compound & space group & case & experiment & functional & remark & conduction band minimum below the vacuum level [eV] \\
\hline
WMo2S6 & Cm & sheet, 1 layer & - & optB86b-vdW & - & 4.28 \\
2H-SiC & - & (10-10) face, 5.4 Å film, hydrogen-capped & - & HSE06@PBE & - & 1.21 \\
fluorite CdF$_{2}$ & - & (110) face, 11.2 Å film & CdF2 (fluorite, Fm-3m): electron affinity = 4 eV (single crystal, photoemission yield) & GGA-PBE & - & 4.40 \\
B2NP & R3m & (11-20) surface, 5.8 Å film & - & GGA-PBEsol & - & 4.28 \\
Ruddlesden-Popper Ba$_{2}$PbO$_{4}$ & - & (001) face, 19.9 Å film & - & HSE06@PBE & - & 2.54 \\
Mg$_{4}$TeSe$_{3}$ & #160 & (11-20) face, 4.3 Å film & - & GGA-PBE & - & 3.25 \\
Li$_{2}$ClF & #123 & (110) face, 16.5 Å film & - & LDA & - & 1.35 \\
Cs$_{2}$HfCl$_{6}$ & #225 & (111) face, 11.9 Å film & - & GGA-PBEsol & - & 2.59 \\
wurtzite CdS & #186 & (11-20) face, 6.2 Å film & CdS (P63mc): electron affinity = 4.8 eV (single crystal, photoemission) & PBE0@PBE & - & 3.41 \\
InGaAsSb & #160 & (11-20) face, 8.8 Å film & - & LAK & - & 3.80 \\
Ge$_{2}$Sb$_{2}$Se$_{5}$ & #8 & (010) face, 11.2 Å film & - & GGA-PBE & - & 3.78 \\
Zn$_{3}$S$_{2}$Se & #44 & (010) face, 11.6 Å film & - & HSE06@PBE & - & 3.47 \\
Rb2SnF6 & P-3m1 & (10-10) surface, 16.1 Å film & - & LDA & - & 2.61 \\
VPt$_{2}$Se$_{6}$ & #12 & 2D sheet, 2 layers & - & GGA-PBE & doubtful: the cells may differ in a second way, such as a distortion that only some of them made, so their differences needn't come from the stated change & 4.81 \\
Ca$_{2}$Cl$_{3}$Br & #187 & (11-20) face, 11.8 Å film & - & revPBE+D3(BJ) & - & 1.84 \\
BN & - & neutral N vacancy in a sheet, under +1.6% of biaxial strain in its plane, 32-atom cell & - & PBE0@PBE & - & 1.73 \\
CdI2 & - & Tl substituting for Cd in a sheet, 1 in 12 & - & HSE & - & 5.77 \\
InGaNAs & - & (11-20) surface slab, about 7 Å thick (on the ordered crystal's own axes) & - & LDA & - & 4.58 \\
WSe$_{2}$ & - & neutral Se vacancy defect in a sheet, 36-atom cell & - & GGA-PBEsol & - & 3.95 \\
Cd$_{3}$ZnTe$_{4}$ & #8 & (010) face, 4.5 Å film & - & GGA-PBEsol & - & 3.19 \\
LiCl & P63mc & (11-20) surface, 7.9 Å film & - & r2SCAN+D4 & - & 1.30 \\
Zn$_{2}$SeTe & #160 & (11-20) face, 6.2 Å film & - & GGA-PBEsol & - & 3.79 \\
rhombohedral Sb$_{2}$Se$_{3}$ & #166 & 2D sheet, 1 layer & Sb2Se3 (Pnma): electron affinity = 4.15 eV & LDA & - & 4.95 \\
karrooite (MgTi$_{2}$O$_{5}$) & - & (001) face, 5.0 Å film & - & GGA-PBEsol & - & 3.23 \\